Calculated properties

Zr2Ir2SnAl (P-6m2) by PET-OMAD-S (machine-learned potential) (remark: without LO-TO splitting) → maximum zone-center phonon frequency (no LO-TO splitting) 313 cm-1
CsNa2P (Fm-3m) by PBEsol (remark: without LO-TO splitting) → maximum zone-center phonon frequency (no LO-TO splitting) 141 cm-1
Ag2SnWO6 (R3) by CHGNet 0.3.0+D3(BJ) (machine-learned potential) (remark: without LO-TO splitting) → maximum zone-center phonon frequency (no LO-TO splitting) 658 cm-1
Mg14Si5O24 (Pbam), +2% biaxial strain in the (001) plane by PBEsol (remark: without LO-TO splitting) → maximum zone-center phonon frequency (no LO-TO splitting) 990 cm-1
monoclinic RuNa3F7 (Cm, monoclinic) by SevenNet-l3i5 (machine-learned potential) (remark: without LO-TO splitting) → maximum zone-center phonon frequency (no LO-TO splitting) 563 cm-1
monoclinic C8H18N2Te4 (C2/m, monoclinic), at a pressure of 1 GPa by rVV10 (remark: without LO-TO splitting) → maximum zone-center phonon frequency (no LO-TO splitting) 3037 cm-1
TiRuNi2Ge2 (P4mm) by PBEsol (remark: without LO-TO splitting) → maximum zone-center phonon frequency (no LO-TO splitting) 317 cm-1
Zr3PdNi3Bi4 (Pm) by PET-OMat-S (machine-learned potential) (remark: without LO-TO splitting) → maximum zone-center phonon frequency (no LO-TO splitting) 193 cm-1
cubic Sc6Mg2N (Fm-3m, cubic) by HSE06 (remark: without LO-TO splitting) → maximum zone-center phonon frequency (no LO-TO splitting) 399 cm-1
tetragonal CrMn2Si (I4/mmm, tetragonal) by LDA (remark: doubtful; without LO-TO splitting) → maximum zone-center phonon frequency (no LO-TO splitting) 399 cm-1
orthorhombic In3Au4Sb (Cmmm, orthorhombic) by PET-OMat-S (machine-learned potential) (remark: without LO-TO splitting) → maximum zone-center phonon frequency (no LO-TO splitting) 130 cm-1
orthorhombic Cd3Ni6V2Ta (Cmmm, orthorhombic) by PET-OMat-S (machine-learned potential) (remark: without LO-TO splitting) → maximum zone-center phonon frequency (no LO-TO splitting) 257 cm-1
rhombohedral GeSb2Se2Te2 (R-3m, rhombohedral) by SevenNet-l3i5 (machine-learned potential) (remark: without LO-TO splitting) → maximum zone-center phonon frequency (no LO-TO splitting) 178 cm-1
tetragonal IrFe5 (P4/mmm, tetragonal) by MACE-MPA-0 (machine-learned potential) (remark: without LO-TO splitting) → maximum zone-center phonon frequency (no LO-TO splitting) 262 cm-1
CuMo8 (I4/mmm) by PET-OMat-S (machine-learned potential) (remark: without LO-TO splitting) → maximum zone-center phonon frequency (no LO-TO splitting) 241 cm-1
Al5NAs3Sb (Cm) by PET-OMat-S (machine-learned potential) (remark: without LO-TO splitting) → maximum zone-center phonon frequency (no LO-TO splitting) 693 cm-1
tetragonal CuW6Ta (P4/mmm, tetragonal) by EAM (force field) (remark: without LO-TO splitting) → maximum zone-center phonon frequency (no LO-TO splitting) 229 cm-1
rhombohedral ZnCuPtSr (R3m, rhombohedral) by PBEsol (remark: without LO-TO splitting) → maximum zone-center phonon frequency (no LO-TO splitting) 228 cm-1
Ag2MgCl2Br2 (Cmmm) by SevenNet-0+D3(BJ) (machine-learned potential) (remark: without LO-TO splitting) → maximum zone-center phonon frequency (no LO-TO splitting) 260 cm-1
Ga3Al2As2Sb3 (I-4m2) by MACE-MPA-0 (machine-learned potential) (remark: without LO-TO splitting) → maximum zone-center phonon frequency (no LO-TO splitting) 308 cm-1
K4PdP2 (R-3m) by PET-OMat-S (machine-learned potential) (remark: without LO-TO splitting) → maximum zone-center phonon frequency (no LO-TO splitting) 356 cm-1
tetragonal PtBaSi3 (I4mm, tetragonal), ε_biax = -4.5% in the (001) plane by PET-OMAD-S (machine-learned potential) (remark: without LO-TO splitting) → maximum zone-center phonon frequency (no LO-TO splitting) 359 cm-1
tetragonal TiZrCaBaO6 (P4mm, tetragonal) by SevenNet-0 (machine-learned potential) (remark: without LO-TO splitting) → maximum zone-center phonon frequency (no LO-TO splitting) 794 cm-1
cubic MgBa2SeO6 (Fm-3m, cubic) by MACE-MPA-0 (machine-learned potential) (remark: without LO-TO splitting) → maximum zone-center phonon frequency (no LO-TO splitting) 613 cm-1
hexagonal scandium polonide (P63/mmc, hexagonal) by r2SCAN (remark: without LO-TO splitting) → maximum zone-center phonon frequency (no LO-TO splitting) 179 cm-1
triclinic C6F8O4 (P-1, triclinic), at a pressure of 4.5 GPa by rVV10 (remark: without LO-TO splitting) → maximum zone-center phonon frequency (no LO-TO splitting) 1755 cm-1
tetragonal PdLaAs (I41md, tetragonal) by MACE-MPA-0 (machine-learned potential) (remark: without LO-TO splitting) → maximum zone-center phonon frequency (no LO-TO splitting) 191 cm-1
CsCl-type RuTi by PBEsol (remark: without LO-TO splitting) → maximum zone-center phonon frequency (no LO-TO splitting) 231 cm-1
trigonal NbWTiC3 (P3m1, trigonal) by MACE-MPA-0 (machine-learned potential) (remark: without LO-TO splitting) → maximum zone-center phonon frequency (no LO-TO splitting) 635 cm-1
C12H14N2O2Te4 (P21/c) by rVV10 (remark: without LO-TO splitting) → maximum zone-center phonon frequency (no LO-TO splitting) 3037 cm-1
tetragonal Li2AgAsTe4 (I-42m, tetragonal) by PET-MAD-S 1.6 (machine-learned potential) (remark: without LO-TO splitting) → maximum zone-center phonon frequency (no LO-TO splitting) 383 cm-1
tetragonal AgNaC2 (P42/mmc, tetragonal) by PET-OMAD-S (machine-learned potential) (remark: without LO-TO splitting) → maximum zone-center phonon frequency (no LO-TO splitting) 2005 cm-1; vs observed: AgNaC2 (P4/mmm): highest zone-centre phonon 1965 cm⁻¹ (powder, Raman)